Calculated properties

| formula | space group | case | method | cell volume per atom [Å³ per atom] | expt. |
|---|---|---|---|---|---|
| V$_2$Sn | I4/mmm | - | PET-MAD-S 1.6 (machine-learned potential) | 15.8 | - |
| PtAg$_3$ | Pm-3m | - | PBEsol | 16.1 | - |
| CsKH2Br4 | I422 | - | r2SCANh | 31.8 | - |
| GeTe | Pnma | - | r2SCAN+rVV10 | 26.9 | GeTe (Fm-3m): volume = 26.81 Å³/atom (diffraction) |
| Y$_2$Ru$_2$Zn | Immm | - | r2SCAN | 19.9 | - |
| Mg$_2$C$_3$ (dimagnesium tricarbide) | C2/m | -1.5% biaxial strain in the (100) plane | HISS | 10.6 | - |
| CaMnF$_6$ | R-3m | - | r2SCAN+rVV10 | 11.3 | - |
| Sb$_2$InGaS$_6$ | R3 | - | PET-OMat-S (machine-learned potential) | 24.2 | - |
| Ti6In2O | Fm-3m | - | LDA | 15.2 | - |
| chalcopyrite magnesium silicon diphosphide | - | -1.5% uniaxial strain along [001] | WC | 20.9 | unstrained MgSiP2 (I-42d): volume = 20.65 Å³/atom (diffraction) |
| Sc$_2$SbSe | P4/mmm | - | LDA | 21.8 | - |
| InGa$_5$P$_3$As$_3$ | P3m1 | - | r2SCAN | 22.4 | - |